CsAuI4O12 (P-1): theory against experiment

Volume
- calculated, r2SCAN meta-GGA: 17.32 Å³/atom
- calculated, r2SCANh: 17.2 Å³/atom
- lab: 17.04 Å³/atom (293 K, diffraction)